| Formula | Space group | Case | Method | Remark | Formation energy from the elements [eV atom⁻¹] | expt. |
|---|---|---|---|---|---|---|
| orthorhombic Ti$_2$Ru$_3$IrCo$_2$ | Pmm2 | - | SevenNet-0 (machine-learned potential) | doubtful: it relaxed to a cell whose proportions differ from the given one's by over 8% | -0.31 | - |
| hexagonal TiRuSi | P$\bar{6}$2m | - | r2SCAN | - | -0.89 | - |
| hexagonal LaCeCu$_2$Ge$_2$ | P$\bar{6}$m2 | - | PBEsol | - | -0.62 | - |
| monoclinic SrMg$_4$O$_5$ | C2/m | - | RPA@r²SCAN | doubtful: it includes the strain energy of another functional's geometry | -2.91 | - |
| monoclinic K$_2$MgZrSe$_3$S | C2/m | C2/m order with 50% unlike pairs | SCAN+rVV10 | doubtful: it includes the strain energy of another functional's geometry | -1.57 | - |
| Co2Ag | I4/mmm | - | LDA | doubtful: it includes the strain energy of another functional's geometry | 0.29 | - |
| trigonal HfMo$_3$Se$_2$Te$_6$ | P3m1 | - | rev-vdW-DF2 | - | -0.45 | - |
| naphthalene (C$_{10}$H$_8$) | - | - | LDA | doubtful: it includes the strain energy of another functional's geometry | -0.01 | formation enthalpy 78.53 kJ/mol, or 0.04522 eV/atom (298.15 K, combustion calorimetry) |